Within hybrid DFT (HSE06), the (11-20) facet of trigonal CaCd2P2 in P-3m1, no. 164 (film 8.5 angstroms in thickness) is found to have a calculated smallest direct gap of 1.382 eV. In the lab, bulk CaCd2P2 (P-3m1) shows a band gap of 1.58 eV (powder, photoluminescence).
cubic Mo6InAs in Pm-3, no. 200 was studied in DFT (LDA), where its density of states within about 0.4 eV of the Fermi level equals 0.517 states/eV per atom.
Within DFT-PBEsol, the (001) facet of CrB-type BaPb (film 12.0 angstroms in thickness) is found to have a surface energy of 0.54 J/m².
trigonal SnSiC2 in P3m1, no. 156 was studied in DFT-PBEsol, where its lattice constant a equals 3.320 Å and its lattice constant c equals 10.95 Å.